Compound; Symmetry; System; Method; Cell volume per atom [A^3/atom]; experimental value
Ti4IrAu3; #123; -; MACE-MPA-0 (machine-learned potential); 16.7; -
NbVO5; #8; -1.5% isotropic strain within the (001) plane; PET-OMAD-S (machine-learned potential); 12.8; -
MoSnTe4; #156; -; rev-vdW-DF2; 28.4; -
Zn3P2O8; #15; ε_[010] = +0.8%, uniaxial; PET-OMat-S (machine-learned potential); 13.7; unstrained Zn3P2O8 (C2/c): volume = 12.80 Å³/atom (diffraction)
Nb6AlSb; #200; ε_[111] = +1%, uniaxial; PET-MAD-S 1.6 (machine-learned potential); 18.2; -
Al2PSb; #160; -; revPBE; 25.7; -
In2ScAlN4; Cm; -; PET-OMat-S (machine-learned potential); 14.2; -
CuPt-ordered GaAlAs2; -; -; DFT-LDA; 22.3; -
Ti2N2O; #63; at 4 gigapascals; DFT (PBEsol); 12.9; -
GaAuS3; #15; -; PET-MAD-S 1.6+D3(BJ) (machine-learned potential); 19.8; -
monoclinic HfO2; -; -; SevenNet-0 (machine-learned potential); 11.6; volume = 11.53 Å³/atom (diffraction)
CaAl2HfO6; R32; -; PET-OMAD-S (machine-learned potential); 9.8; -
Ni3Cu3Sn2; #166; at 15 gigapascals; PET-OMat-S (machine-learned potential); 12.5; -
Fe2CTe; #26; -; PET-OMat-S (machine-learned potential); 12.9; -
Lu2Pt8GaSb; R3m; at 10 GPa; DFT (PBEsol); 16.7; -
Ag2Na2PF; P4mm; at 10 GPa; r2SCAN meta-GGA; 15.4; -